Simulation summary

orthorhombic ordered HfS0.5Se1.5 (space group Fmm2) by DFT (LDA) (remark: doubtful: it includes the strain energy of another functional's geometry) -> formation energy -1.09 eV/atom
Pd3Se2 (space group R32) by DFT-PBEsol -> elastic constant C33 163.6 GPa, elastic constant C44 36.19 GPa, Poisson's ratio (Hill average) 0.355, longitudinal speed of sound in a polycrystal 4.230 km/s, transverse speed of sound in a polycrystal 2.004 km/s, elastic Debye temperature 254.6 K
trigonal Be5Hg3S7Se (space group P3m1) by DFT-HSE06 -> volume 18.5 Å³/atom
alpha-Fe2O3, under 5 GPa pressure by r2SCAN+rVV10 (remark: doubtful: the result may owe much to the strain of another method's geometry) -> calculated band gap 0.00 eV; vs measured: Fe2O3 (hematite (corundum type), R-3c) at ambient pressure: band gap = 2.0 eV (literature experiment)
triclinic C6H6N4O2 (space group P-1), -3% (001) biaxial strain by HSE06+D3 -> longest distance from N to its first shell of neighbours 1.332 Å, strain normal to the (001) plane 3.487 %
orthorhombic BiHgLi (space group Cmcm) by DFT-HSE06 (remark: doubtful: it includes the strain energy of another functional's geometry) -> formation energy -0.20 eV/atom
SiSn (space group P63mc), +1% biaxial strain in the (0001) plane by WC (remark: without LO-TO splitting) -> highest zone-center phonon frequency 342 cm-1
triclinic C16H22Br6F2As2Sn (space group P-1) by SevenNet-l3i5+D3(BJ) (machine-learned potential) -> formation energy -0.27 eV/atom
tetragonal Ca2Cr2O5 (space group P4/mmm) by OFR2 (remark: not the ground state; doubtful: it includes the strain energy of another functional's geometry) -> formation energy -2.40 eV/atom
Zr2FeIr2CoAl2 (space group P-4m2), +1.5% uniaxial strain along [001], other dimensions held by DFT-HSE06 -> net magnetic moment 0.12 μB/atom
ZrNb3Se8 (space group R-3m), on the lattice of ZrTi3Se8 by PBEsol+DMFT -> largest lasting moment of a d shell in the paramagnet 0.199 μB, largest instantaneous moment of a d shell 1.708 μB, mass enhancement of the quasiparticles 1.134
BeAu2F4 (space group I-42m) by HSEsol -> calculated smallest direct gap 0.765 eV
cubic AgAlPtRh (space group F-43m), under 15 GPa pressure by r2SCAN+SOC -> density of states within about 0.2 eV of the Fermi level 0.542 states/eV per atom, mean Fermi velocity 4.453 10⁵ m/s
tetragonal CCrFe2Sn (space group P4/mmm), (001)-plane biaxial strain: +2%, cell clamped out of plane by DFT-r2SCAN -> net magnetic moment 1.38 μB/atom
Mg3LiCu2 (space group P4/mmm) by WC -> formation energy -0.06 eV/atom
orthorhombic Al5Ru6W (space group Cmmm) by PET-OMat-S (machine-learned potential) -> shear modulus (Hill average) 108.9 GPa, Young's modulus (Hill average) 280.0 GPa, Poisson's ratio (Hill average) 0.286, longitudinal speed of sound in a polycrystal 6.260 km/s, transverse speed of sound in a polycrystal 3.429 km/s, elastic Debye temperature 474.3 K
Ba6As3P (space group Cm) by DFT (LDA) -> hole mass (harmonic mean over directions) 0.242 m_e
cubic IrTi7 (space group Fm-3m) by AM05 -> density of states within about 0.2 eV of the Fermi level 1.848 states/eV per atom
orthorhombic CoIr4Lu (space group Cmmm), under 10 GPa pressure by SCAN -> density of states within about 0.2 eV of the Fermi level 1.190 states/eV per atom
SnMo3S2Se4Te2 (space group P3m1) by r2SCAN+D3(BJ) -> density of states within about 0.4 eV of the Fermi level 0.201 states/eV per atom
orthorhombic GaLaNiSi (space group Cmcm) by DFT-HSE06 -> density of states within about 0.2 eV of the Fermi level 0.399 states/eV per atom, shear modulus (Hill average) 58.88 GPa, Young's modulus (Hill average) 147.3 GPa, Poisson's ratio (Hill average) 0.251, longitudinal speed of sound in a polycrystal 5.215 km/s, transverse speed of sound in a polycrystal 3.006 km/s
rhombohedral MgPb3Se2Te2 (space group R3m) by GFN1-xTB (tight binding) -> shear modulus (Hill average) 27.97 GPa, Young's modulus (Hill average) 74.50 GPa, elastic constant C11 103.6 GPa, elastic constant C12 55.42 GPa, elastic constant C13 61.59 GPa, elastic constant C33 99.93 GPa
monoclinic ordered Cu2Zn0.5Cd0.5GeSSe3 (space group Cm), under 4.5 GPa pressure by CAM-B3LYP -> calculated band gap 3.92 eV
tetragonal MoTa2Ti (space group P4/mmm) by DFT-r2SCAN -> density of states within about 0.2 eV of the Fermi level 1.280 states/eV per atom, mean Fermi velocity 3.990 10⁵ m/s, energy relative to the Immm structure 12.30 meV/atom